| formula | symmetry | method | remark | result | experiment |
|---|---|---|---|---|---|
| orthorhombic Re3CrB2 | Fmm2 | DFT (r2SCAN) | - | bulk modulus 349 GPa | - |
| CoPd2Te2 | R-3m | DFT (r2SCAN) | - | maximum on-site magnetic moment 2.14 Bohr magnetons; saturation magnetisation μ_0M_s 0.00 T; abs(P(EF)) 0.0 %; ferromagnetic stabilization energy relative to the lowest competing magnetic order -13 meV per magnetic atom | - |
| trigonal Na2TeI6 | P-31m | r²SCAN+rVV10 | - | density 4.41 g/cm³; cohesive energy Ec 2.22 eV per atom | - |
| cubic Pb3Ca | Pm-3m | DFT (r2SCAN) | - | mean atomic volume 29.7 Å³ per atom | volume 29.25 Å³/atom (diffraction) |
| orthorhombic Pb2OI2 | Ibam | hybrid DFT (HSE06) | - | calculated smallest valence-to-conduction band separation at the same k-point 2.99 eV | - |
| rhombohedral WVN2 | R3m | DFT (r2SCAN) | - | bulk modulus 289 GPa | - |
| rhombohedral NiCuNaF6 | R3 | DFT (r2SCAN) | - | mean atomic volume 11.8 Å³ per atom | - |
| trigonal Ti2Lu2BS3 | P-3m1 | DFT (PBE) | - | bulk modulus 115 GPa | - |
| perovskite TiYO3 | - | DFT (PBE) | - | density 5.26 g/cm³; energy above the convex hull of competing phases 56 meV per atom; cohesive energy Ec 6.97 eV per atom; N(EF) 0.28 per eV per atom | - |
| CsClO3 | R3m | DFT (r2SCAN) | - | magnetic moment 0.00 μ_B/atom | - |
| tetragonal Ho5O5BrCl4 | P4/ncc | r²SCAN+rVV10 | 4f moments left out | magnetic moment 0.00 μ_B/atom | - |
| tetragonal OsKCs2O6 | P-421m | DFT (r2SCAN) | - | density 5.25 g/cm³; cohesive energy Ec 4.18 eV per atom | - |
| rhombohedral TeSeO6 | R-3 | hybrid DFT (HSE06) | - | calculated energy band gap 2.57 eV | - |
| Cs2LuInCl6 | I4/m | r²SCAN+rVV10 | - | calculated smallest valence-to-conduction band separation at the same k-point 3.79 eV | - |
| tetragonal Cu2LaO4 | I41/a | DFT (PBEsol) | - | formation energy from the elements -1.68 eV per atom | - |
| RbMnZrF7 | Cmcm | r²SCAN+U | - | density 3.99 g/cm³; energy above the convex hull of competing phases -7 meV per atom | - |
| hexagonal Zn3Co3Zr3H2 | P-62m | DFT (r2SCAN) | - | calculated energy band gap 0.00 eV | - |
| MnCo3B | Pm-3m | DFT (r2SCAN) | - | maximum on-site magnetic moment 3.86 Bohr magnetons; saturation magnetisation μ_0M_s 1.48 T; abs(P(EF)) 8 %; ferromagnetic stabilization energy relative to the lowest competing magnetic order 76.9 meV per magnetic atom | - |
| triclinic Fe5Na2O8 | P1 | DFT (r2SCAN) | - | density 3.73 g/cm³; energy above the convex hull of competing phases 80 meV per atom; cohesive energy Ec 4.86 eV per atom | - |
| AuTe2I | Pmma | r²SCAN+D4 | - | mean atomic volume 31.3 Å³ per atom | volume 30.24 Å³/atom (diffraction) |
| Cs2HgSn | Cmcm | r²SCAN with spin-orbit coupling | - | valence-band-edge spin splitting calculated with r²SCAN 0.000 meV; r2SCAN Rashba coefficient αR at the valence band maximum 0.00 eV Å; r2SCAN spin splitting at the conduction band minimum 0.000 meV; r²SCAN conduction-band-edge Rashba constant 0.00 eV Å; ΔE_valley (VBM, r2SCAN) 0.000 meV | - |
| orthorhombic NaSbTe2 | Fdd2 | DFT (r2SCAN) | - | density 5.05 g/cm³; energy above the convex hull of competing phases -29 meV per atom; cohesive energy Ec 2.58 eV per atom | NaSbTe2 (cubic, Fm-3m): density 5.24 g/cm³ (calculated from lattice parameters; quenched, metastable) |
| hexagonal AlIn2N3 | P63mc | DFT (r2SCAN) | - | formation energy from the elements -0.50 eV per atom | - |
| trigonal tellurium(IV) oxide | P3121 | a fit to the RPA's screening (on r²SCAN's bands) | - | range-separation parameter 1.31 Å⁻¹ | - |